Calculated properties

Formula  Space group  Case  Functional  Remark  Work function Φ [eV]  experimental value
L10 FeNi (101) surface  P4/mmm, No. 123  12.3 Å film  revPBE  -  4.74  -
Hf2SnS6  -  neutral S vacancy (next to 3 Hf) in a sheet, 27-atom cell  PBEsol  -  5.35  -
CoNiSi2  P21  (001) surface, 13.4 Å film  revPBE  -  4.50  -
TiSiGe (110) surface  F222, No. 22  8.5 Å film  r2SCAN  -  4.01  -
Ru2LaAs2 (100) surface  I4/mmm, No. 139  8.4 Å film  PBEsol  -  4.10  -
W2NbS6  Cm, No. 8  2D slab, 1 layer  PBE+D3(BJ)  -  5.85  -
Pd2GeSi  Pmn21  (100) surface, 5.2 Å film  PBEsol  -  4.68  -
Sn2AuPd (11-20) surface  P-3m1, No. 164  4.2 Å film  PBEsol  -  4.42  -
TiNbGe2Si2  C2  (100) surface, 4.3 Å film  PBEsol  -  4.51  -
Hf3C2N (001) surface  I4/mmm, No. 139  13.7 Å film  PBEsol  -  3.28  -
WPCl  -  neutral P-on-Cl antisite in a sheet, 36-atom cell  PBEsol  doubtful  6.17  -
NiRuSi4 (101) surface  P4/mmm, No. 123  6.4 Å film  PBE  -  5.00  -
B20 rhodium silicide (001) surface  P213, No. 198  9.4 Å film  PBE  -  4.53  -
CoAg  P-6m2  (11-20) surface, 5.4 Å film  PBE  -  4.26  -
Fe2P-type Pt2Ge  P-62m  (10-10) surface, 5.9 Å film  PBEsol  -  5.13  -
MoZrTe8 (100) surface  P422, No. 89  6.6 Å film  PBE  -  4.49  -
Co2GeSi  P21  (001) surface, 13.6 Å film  PBE  -  4.46  -
Co2ReWP2 (100) surface  Pmn21, No. 31  3.8 Å film  PBE  -  4.93  -
platinum dialuminide (PtAl2)  -  film, in (110) orientation,, about 8 Å thick, with In for the outermost Al  r2SCAN  -  4.38  -
MoRu  P-6m2  (11-20) surface, 9.7 Å film  PBE  -  4.25  -
RuZrN2 (11-20) surface  R-3m, No. 166  6.6 Å film  rev-vdW-DF2  -  4.33  -
iron tetraboride (FeB4)  Pnnm, No. 58  (010) slab, 5.3 Å film  r²SCAN+rVV10  doubtful  5.76  -
CoRh (10-10) surface  R-3m, No. 166  6.1 Å film  vdW-DF-C09  -  4.59  -
dhcp cobalt (0001) surface  -  6.1 Å film  PBE  -  4.96  Co (hcp, P63/mmc): work function = 5.1 eV ((0001) face, 300 K, photoemission)
TaGe2Sb (11-20) surface  R3m, No. 160  7.3 Å film  r2SCAN  -  4.76  -
CoTi  -  (110) film, about 8 Å thick, with Ga for the outermost Ti  PBEsol  -  4.89  -
zirconium mononitride (ZrN)  P63/mmc, No. 194  (10-10) slab, 5.5 Å film  PBEsol  -  3.48  ZrN (Fm-3m): work function = 3.9 eV
NiFe4 (110) surface  I4/m, No. 87  13.5 Å film  r²SCAN+rVV10  -  3.97  -
Ru  Fm-3m  (111) surface, 15.4 Å film  PBE  -  4.90  Ru (hcp, P63/mmc): work function = 4.52 eV (photoelectric)
ZrHfCN (11-20) surface  R3m, No. 160  8.2 Å film  r2SCAN  -  3.05  -
Pd3B (001) surface  Pnma, No. 62  12.1 Å film  PBE  -  4.82  -
C4Si (10-11) surface  R-3m, No. 166  4.8 Å film  PBEsol  -  4.90  -